First-principles data

## hexagonal GeNiTi in No. 187
HSE06 results
ΘD (elastic): 472.0 K

## NbZr2TiN4 in Pmm2
r2SCAN results
N(E) within ~0.2 eV of EF: 0.360 states/eV per atom

## tetragonal LuO8ScV2 in No. 119
TASK results
remark: doubtful
hole eff. mass (directional harmonic avg.): 7.203 m_0

## cubic Ru2WZn in No. 225, pressurized to 10 GPa
r2SCAN results
cell length a: 6.011 Å
crystal density: 13.80 g cm⁻³
average nearest-neighbor distance: 2.603 Å
shortest W nearest-neighbour distance: 2.603 Å
d_max from W to its first coordination shell: 2.603 Å
ΔV/V0: -3.255 %

## Fe5Al4Si in P4/mmm, +3% biaxial strain in the (110) plane, other dimensions held
PBEsol+DMFT results
maximum long-time d-shell magnetic moment in the paramagnetic phase: 0.702 Bohr magnetons
maximum instantaneous local moment of a d shell: 1.774 Bohr magnetons
effective mass enhancement: 1.719

## NaAg3SiSe4 in P-43m
SCAN results
volume: 29.4 Å³/atom

## tetragonal AgSbZn in No. 129
r2SCAN results
heat of formation: 0.08 eV per atom

## hexagonal Ge2Mo3SiV3 in No. 189, same cell size and shape as Ti3Mo3Ge2Si
HSE12s results
N(E) within ~0.2 eV of EF: 0.273 states/eV per atom

## orthorhombic AlTa5 in No. 65
WC results
remark: doubtful: it includes the strain energy of another functional's geometry
heat of formation: -0.06 eV per atom

## cubic antiperovskite Ca3GeO in No. 221, -0.75% [001] uniaxial strain
PBEsol results
strain energy: 0.403 meV/atom
tension-positive uniaxial stress: -0.914 GPa

## hexagonal Ca2Cl6Sr in No. 189, same cell size and shape as Ca2SrBr6
PBEsol results
lowest zone-center optical phonon frequency (negative if imaginary): -106.7 1/cm

## cubic C4TaV3 in No. 221
r2SCAN-L results
N(E) within ~0.2 eV of EF: 0.572 states/eV per atom

## hexagonal InSc3 in No. 194, same cell size and shape as Ti3In
PBEsol results
calculated bandgap energy: 0.00 eV

## tetragonal AuBaGe2Si in No. 107
PBEsol results
ρ(300 K): 17.3 μΩ·cm

## Cs2AcLaSeS3 in Pm
PBEsol results
remark: doubtful
electron effective mass: 0.55 m_0

## WN in P63mc
MACE-MPA-0 (machine-learned potential) results
remark: doubtful
volume: 9.9 Å³/atom
experimental value: WN (P-6m2): volume 10.23 Å³/atom (diffraction)